tausonite (SrTiO3)
functional: PW91
theoretical widest gap near the Fermi level: 1.795 eV
theoretical gap between filled and empty levels: 1.795 eV
expt.: band gap 3.2 eV (cubic perovskite)

ordered Sn0.25Si0.75 (space group R3m, no. 160), Si-site Ge (next to 3 Si and 1 Sn), 1-in-21 replacement
functional: PBE0@PBE
theoretical widest gap near the Fermi level: 1.269 eV
theoretical gap between filled and empty levels: 1.269 eV

Zn6SSe5 (space group P3m1, no. 156), S-site P, 1-in-4 replacement
functional: GGA-PBEsol
theoretical widest gap near the Fermi level: 1.298 eV
theoretical gap between filled and empty levels: 0.000 eV

SnSi4C5 (space group P3m1), neutral Si vacancy (site 1 of 4), 30-atom cell
functional: GGA-PBE
remark: doubtful: the moment doesn't fit the electron count, so bands are partly filled on this k-mesh
theoretical widest gap near the Fermi level: 0.642 eV
theoretical gap between filled and empty levels: 0.000 eV

NaNbO3 (space group R3c)
functional: LDA
theoretical widest gap near the Fermi level: 2.703 eV
theoretical gap between filled and empty levels: 2.703 eV
expt.: NaNbO3 (orthorhombic perovskite, Pbcm): band gap 3.45 eV

aluminum oxide Al2O3 (space group R3m, no. 160), at a (0001) biaxial strain of -2%
functional: HSE06@PBE
theoretical widest gap near the Fermi level: 6.127 eV
theoretical gap between filled and empty levels: 6.127 eV
expt.: unstrained Al2O3 (α, R-3c): band gap 8.8 eV (300 K)

GeSb2Se4, neutral antisite Ge on the Sb sublattice (site 2 of 2) in a sheet, 28-atom host supercell
functional: vdW-DF2
theoretical widest gap near the Fermi level: 0.543 eV
theoretical gap between filled and empty levels: 0.000 eV

rhombohedral perovskite BiAlO3
functional: HSE
theoretical widest gap near the Fermi level: 3.907 eV
theoretical gap between filled and empty levels: 3.907 eV

ordered Sn0.5Si0.5O2 (space group P2_1, no. 4), neutral antisite Sn on the Si sublattice, 24-atom host supercell
functional: HSE06@PBE
theoretical widest gap near the Fermi level: 4.058 eV
theoretical gap between filled and empty levels: 4.058 eV

HfSn2S4Se2 (space group P3m1, no. 156), neutral Se vacancy (next to 3 Sn), 36-atom host supercell
functional: PBE+D3(BJ)
theoretical widest gap near the Fermi level: 0.331 eV
theoretical gap between filled and empty levels: 0.331 eV

scheelite-type HfGeO4, Ge-site In, 1-in-4 replacement
functional: GGA-PBE
theoretical widest gap near the Fermi level: 3.737 eV
theoretical gap between filled and empty levels: 0.000 eV

lithium tantalum niobium oxide Li2TaNbO6 (space group R3, no. 146), Ta-site Hf, 1-in-4 replacement
functional: LDA+U
theoretical widest gap near the Fermi level: 3.276 eV
theoretical gap between filled and empty levels: 0.000 eV

ordered Ge0.25Si0.75O2 (space group Cmmm, no. 65)
functional: mBJ
theoretical widest gap near the Fermi level: 5.603 eV
theoretical gap between filled and empty levels: 5.603 eV

Hf3Zr3N4O6 (space group Cm, no. 8)
functional: HSE
theoretical widest gap near the Fermi level: 4.085 eV
theoretical gap between filled and empty levels: 4.085 eV

rhombohedral LaAlO3 (space group R-3c, no. 167), O-site N, 16.7% N doping
functional: LDA
remark: doubtful: the cells may differ in a second way, such as a distortion that only some of them made, so their differences needn't come from the stated change
theoretical widest gap near the Fermi level: 2.007 eV
expt.: undoped LaAlO3 (R-3c): band gap 5.6 eV (single crystal, optical measurement)

AlIn3SbAs3 (space group R3m), neutral Sb-on-Al antisite, 32-atom cell
functional: HSE06@PBE
theoretical widest gap near the Fermi level: 0.572 eV
theoretical gap between filled and empty levels: 0.572 eV

strontium hydride SrH2 (space group Fm-3m, no. 225), neutral Sr vacancy, 24-atom host supercell
functional: HSE
theoretical widest gap near the Fermi level: 1.884 eV
theoretical gap between filled and empty levels: 0.000 eV

ordered BiBr0.5I2.5 (space group Cm, no. 8)
functional: HSE06@PBE
theoretical widest gap near the Fermi level: 3.127 eV
theoretical gap between filled and empty levels: 3.127 eV

In2AlGaO6 (space group R3), Zn substituting for In (site 2 of 2), 12.5% Zn
functional: GGA-PBEsol
theoretical widest gap near the Fermi level: 2.147 eV
theoretical gap between filled and empty levels: 0.000 eV

MgCd2ZnO4 (space group Pm)
functional: HSE06@PBE
theoretical widest gap near the Fermi level: 2.000 eV
theoretical gap between filled and empty levels: 2.000 eV

zinc-blende GaP (space group F-43m, no. 216)
functional: r²SCAN
theoretical widest gap near the Fermi level: 1.992 eV
theoretical gap between filled and empty levels: 1.992 eV
expt.: band gap 2.27 eV (zincblende, 300 K)

zinc oxide ZnO (space group F-43m, no. 216), neutral Zn vacancy, 32-atom host supercell
functional: PW91
theoretical widest gap near the Fermi level: 1.038 eV
theoretical gap between filled and empty levels: 0.000 eV
expt.: undoped ZnO (zinc blende, F-43m): band gap 3.27 eV

Cd2ZnS2Se (space group P3m1, no. 156), Zn-site Au, 1-in-4 replacement
functional: HSE03
theoretical widest gap near the Fermi level: 1.297 eV
theoretical gap between filled and empty levels: 0.000 eV

Sn2PtS5Se (space group P3m1, no. 156), Pt-site Cr, 1-in-4 replacement
functional: r²SCAN
theoretical widest gap near the Fermi level: 0.403 eV
theoretical gap between filled and empty levels: 0.000 eV